Calculated properties

Q: What does PET-OMAD-S (machine-learned potential) give for GaBP2 (P-4m2) (remark: doubtful: the cell and its end members may not have kept one structure)?
A: The mixing energy relative to BP and GaP in the F4̄3m structure is 202.9 meV atom⁻¹.

Measurements on Pt (Fm-3m) find a plasma energy of 5.1 eV.
Q: What does PBE give for Pt (Fm-3m)?
A: The DOS within ~0.2 eV of EF is 1.764 states/eV per atom, the mean magnitude of the group velocity on the Fermi surface is 4.364 10⁵ m/s, the unscreened plasma energy averaged over polarisation directions is 8.857 eV and the mean ρ0 × λ over crystal directions is 3.483 10⁻¹⁶ Ω m².

Experiment gives ScN (Fm-3m) at ambient pressure a volume of 10.94 Å³/atom (diffraction).
Task: estimate the LDA result for rock-salt scandium(III) nitride (No. 225) (at 1.5 GPa).
Answer: volume 10.8 Å³ per atom

Q: What does PBEsol+D3(BJ) give for ordered GaSe₀.₅S₀.₅ (No. 160)?
A: The volume is 21.8 Å³ per atom.

Q: What does HSE06@PBE give for dolomite CaMgC2O6 (R-3) (-3% biaxial strain in the (0001) plane)?
A: The theoretical minimum direct energy gap is 7.646 eV.

Experiment gives SrSi2 (P4332) a volume of 23.04 Å³/atom (diffraction).
Task: estimate the PET-OMat-S (machine-learned potential) result for SrSi₂ (strontium disilicide) (No. 164).
Answer: volume 23.6 Å³ per atom

Task: estimate the r2SCAN result for rock-salt TiN (Fm-3m).
Answer: DOS within ~0.4 eV of EF 0.392 states/eV per atom

Experimentally, CuAl2 (I4/mcm) has a shear modulus of 41.4 GPa (4.2 K, ultrasonic pulse-echo) and a Poisson's ratio of 0.34. Experimentally, CuAl2 (theta phase, I4/mcm) has a Young's modulus of 109.9 GPa (4.2 K, pulse-echo-overlap ultrasound).
Task: estimate the PET-OMAD-S (machine-learned potential) result for fluorite-type copper dialuminide (No. 225).
Answer: Voigt–Reuss–Hill shear modulus 53.57 GPa, Young's modulus (Voigt–Reuss–Hill average) 136.1 GPa, c11 159.1 GPa, c12 68.90 GPa, c44 60.08 GPa and Poisson's ratio (Voigt–Reuss–Hill average) 0.271